Computed values

Within GLLB-SC, CaZn2P2 [P-3m1] (+4.5% uniaxial strain along [11-20]) is found to have a theoretical minimum vertical band gap of 1.136 eV.
Within OFR2, tetragonal Al7AuLa2 [P-4m2] is found to have a volume of 20.5 Å³ per atom.
Within GGA-PBEsol, L10 manganese aluminum (uniaxially strained by +0.5% along [100]) is found to have a frequency of the lowest Γ-point optical mode (negative values denote imaginary frequencies) of 297.4 cm⁻¹.
Pt9Al2Ga [P-3m1] was studied in PET-OMat-S (machine-learned potential), where its ΔH_f equals -0.61 eV atom⁻¹.
Within HSE, In2Sc3P2N3 [C2/m] (remark: doubtful: it includes the strain energy of another functional's geometry) is found to have a ΔH_f of -0.81 eV atom⁻¹.
Within vdW-DF2, ilmenite sodium niobate ((0001) biaxial strain, ε = -1%) is found to have a volume of 13.3 Å³ per atom. When unstrained NaNbO3 (R-3) is measured, the volume is 12.83 Å³/atom (diffraction).
tetragonal PdCo2Mn [P4mm] was studied in r²SCAN, where its N(E) within ~0.2 eV of E_F equals 0.695 states/eV per atom, its ⟨v_F⟩ equals 3.158 10⁵ m/s, its spin polarization near E_F equals -62.30 % and its maximum local spin moment equals 3.852 μ_B.
tetragonal ScCaSb [P4/nmm] was studied in HSE, where its elastic stiffness constant C33 equals 104.5 GPa, its elastic stiffness constant C44 equals 32.92 GPa, its Poisson's ratio (Hill) equals 0.216, its longitudinal sound speed in the polycrystalline material equals 4.899 km s⁻¹, its isotropic aggregate V_S equals 2.949 km s⁻¹ and its θ_D from elastic constants equals 323.1 K.